At the PBEsol level, tetragonal Br<sub>5</sub>ITl<sub>2</sub>Zr (space group I4mm, #107) (at the lattice parameters of Cs<sub>2</sub>ZrBr<sub>5</sub>I) (remark: without LO-TO splitting) shows a highest phonon wavenumber at q = 0 (without LO–TO splitting) of 218 cm⁻¹.
At the r2SCAN level, trigonal ordered CaAuP<sub>0.5</sub>Sb<sub>0.5</sub> (space group P3m1, #156) (under an applied pressure of 3 GPa) shows a ΔV/V<sub>0</sub> of -4.946 %.
According to r2SCAN, cubic Al<sub>8</sub>AuPt<sub>3</sub> (space group Pm-3m, #221) has a ΔH<sub>f</sub> of -0.9 eV/atom.
According to PBEsol+DMFT, cubic F<sub>3</sub>InV (space group Pm-3m, #221) has a highest long-lived on-site d-electron moment in the paramagnetic (PM) phase of 2.953 μ_B and a largest instantaneous d-shell moment m<sub>inst</sub> of 2.991 μ_B.
At the LDA level, tetragonal ordered Hf<sub>0.5</sub>Zr<sub>0.5</sub>B (space group P4/mmm, #123) shows a bulk modulus B<sub>0</sub> of 186 GPa.
According to HSE06, orthorhombic ordered YFe<sub>2</sub>Si<sub>1.5</sub>Ge<sub>0.5</sub> (space group Amm2, #38) ((001) in-plane biaxial strain of +2.4%) has a DOS within ~0.2 eV of E<sub>F</sub> of 0.351 states/eV per atom, a strain energy of 18.14 meV atom⁻¹ and a mean in-plane stress σ<sub>∥</sub> (positive = tensile) of 8.001 GPa.
At the rigid-ion Morse (force field) level, rhombohedral MgO<sub>3</sub>Si (space group R32, #155) (under an applied pressure of 6 GPa) shows a cell volume per atom of 9 Å3/atom. When MgO3Si (Pbca) at ambient pressure is measured, the volume is 10.40 Å³/atom (diffraction).
At the r2SCAN level, CaFeMnGe2 (space group I-4m2) (remark: without LO-TO splitting) shows a highest phonon wavenumber at q = 0 (without LO–TO splitting) of 255 cm⁻¹.
According to optB88-vdW, FrZnI3 (space group P63/mmc, no. 194) (remark: doubtful) has a directional harmonic mean hole mass ⟨1/m<sub>h</sub>*⟩⁻¹ of 0.929 m₀.
At the r2SCAN level, tetragonal Cl<sub>5</sub>Fr<sub>2</sub>NbSe (space group I4mm, #107) (-1.5% axial strain in the [001] direction) (remark: without LO-TO splitting) shows a highest phonon wavenumber at q = 0 (without LO–TO splitting) of 341 cm⁻¹.
At the r²SCAN+SOC level, tetragonal HfMgZn (space group P4/nmm, #129) shows a DOS within ~0.2 eV of E<sub>F</sub> of 0.522 states/eV per atom.
According to PBEsol, orthorhombic ordered CdBeS<sub>1.5</sub>Se<sub>0.5</sub> (space group Pmm2, #25) has a calculated energy gap of 1.7 eV.
According to SevenNet-0 (machine-learned potential), cubic ordered VW<sub>0.5</sub>Mo<sub>0.5</sub> (space group Fm-3m, #225) (under an applied pressure of 3 GPa) (remark: without LO-TO splitting) has a highest phonon wavenumber at q = 0 (without LO–TO splitting) of 169 cm⁻¹.
According to HSE06, monoclinic BaPtSb<sub>2</sub> (space group P2/m, #10) (at the lattice parameters of BaPtAs<sub>2</sub>) has a calculated energy gap of 0.0 eV.
According to PBEsol, tetragonal MnNaSe<sub>2</sub> (space group I-4m2, #119) has a lowest optical-branch frequency at the BZ center (negative for an imaginary mode) of 65.68 cm⁻¹.
At the rev-vdW-DF2 level, tetragonal Cs<sub>4</sub>HITe (space group I4mm, #107) shows an electron effective mass of 0.35 m₀.
At the r2SCAN level, monoclinic SiSn<sub>2</sub> (space group C2/m, #12) shows a DOS within ~0.4 eV of E<sub>F</sub> of 0.093 states/eV per atom and a highest zone-center phonon frequency of the computed cell of 382.9 cm⁻¹.
At the r2SCAN level, trigonal ordered Mg<sub>0.75</sub>Zn<sub>0.25</sub>O (space group P3m1, #156) (+2% axial strain in the [0001] direction) shows a cell volume per atom of 12 Å3/atom.
According to PET-OMAD-S (machine-learned potential), monoclinic AgCu<sub>3</sub>Ir (space group Cm, #8) ((001) in-plane biaxial strain of +1.2%) has a strain energy of 4.078 meV atom⁻¹ and a mean in-plane stress σ<sub>∥</sub> (positive = tensile) of 4.046 GPa.
According to PET-OMAD-S (machine-learned potential), YGaN2 (space group P-4m2) (remark: without LO-TO splitting) has a highest phonon wavenumber at q = 0 (without LO–TO splitting) of 590 cm⁻¹.
According to r2SCAN, In3GaB2As6 (space group P3m1) has a ΔH<sub>f</sub> of 0.0 eV/atom.
At the PBEsol level, monoclinic ordered Sn<sub>0.5</sub>Ge<sub>0.5</sub>S<sub>0.75</sub>Se<sub>0.25</sub> (space group Cm, #8) ((001) in-plane biaxial strain of -2%) shows an out-of-plane strain ε<sub>⊥</sub> for the (001) orientation of 1.613 %.
According to PBEsol, monoclinic CaRb<sub>2</sub>S<sub>4</sub>Th (space group P2/m, #10) has an electron effective mass of 0.73 m₀.
At the PBEsol level, tetragonal NTiV (space group P4/mmm, #123) (at the lattice parameters of TiTaN) shows a bulk resistivity × MFP, basal plane of 18.58 10⁻¹⁶ Ω m² and a bulk resistivity × MFP, c direction of 18.18 10⁻¹⁶ Ω m².